{"compound": "Ba2HfZrO6", "space_group": "Fm-3m", "system": "uniaxial [110] strain of -1.5%", "method": "GGA-PBE", "electron effective mass m* [m_e]": 0.48}
{"compound": "SnSiGeAs4", "space_group": "P2", "system": "biaxially strained by -1% in the (001) plane", "method": "GGA-PBE", "volume per atom [Å3/atom]": 24.7}
{"compound": "In", "space_group": "I4/mmm", "method": "SCAN", "density of states within about 0.2 eV of the Fermi energy [states/eV per atom]": 0.421, "mean Fermi velocity ⟨vF⟩ [10⁵ m/s]": 15.92}
{"compound": "ordered MoS1.75Se0.25", "space_group": "P3m1", "system": "external pressure of 3 GPa", "method": "PBE+D3(BJ)", "theoretical smallest direct gap [eV]": 1.367}
{"compound": "Na3CuI4", "space_group": "P-43m", "method": "r2SCAN meta-GGA", "volume per atom [Å3/atom]": 39.4}
{"compound": "AgBiS2 (silver bismuth sulfide)", "space_group": "R-3m", "method": "GGA-PBEsol", "volume per atom [Å3/atom]": 28.0, "experimental value": "AgBiS2 (P-3m1): volume 22.79 Å³/atom (diffraction)"}
{"compound": "high quartz (silica)", "method": "PBE+D3(BJ)", "remark": "doubtful", "hole conductivity effective mass (directional harmonic mean) [m_e]": 2.652}
{"compound": "MgGeN2 (magnesium germanium nitride)", "space_group": "P3m1", "system": "biaxially strained by +1% in the (0001) plane", "method": "PBE+D3(BJ)", "theoretical smallest direct gap [eV]": 0.228, "experimental value": "MgGeN2 (Pna21): band gap 4.28 eV (film, optical transmittance)"}
{"compound": "RbCl (rubidium chloride)", "space_group": "Pm-3m", "system": "biaxially strained by +2% in the (111) plane", "method": "GW (G0W0 from PBE)", "theoretical smallest direct gap [eV]": 7.530, "experimental value": "unstrained RbCl (rock salt, Fm-3m): band gap 8.5 eV (mostly low-temperature values)"}
{"compound": "Pb2Si6C7Ge", "space_group": "P3m1", "system": "-3.6% biaxial strain in (0001), no Poisson relaxation", "method": "rev-vdW-DF2", "mean nearest-neighbor separation [Å]": 1.987, "minimum first-shell distance around C [Å]": 1.839, "distance from carbon to the furthest atom in its first coordination sphere [Å]": 2.313}
{"compound": "Sr2TiFeO6", "space_group": "Fm-3m", "system": "+3% uniaxial strain along [110], other dimensions held", "method": "vdW-DF2", "remark": "doubtful", "density of states within about 0.2 eV of the Fermi energy [states/eV per atom]": 0.235, "spin polarization near the Fermi level [%]": 35.27, "largest local magnetic moment (spin contribution) [μ_B]": 3.154}
{"compound": "Hf3Nb3C4", "space_group": "P3m1", "method": "GGA-PBEsol", "density of states within about 0.2 eV of the Fermi energy [states/eV per atom]": 0.498}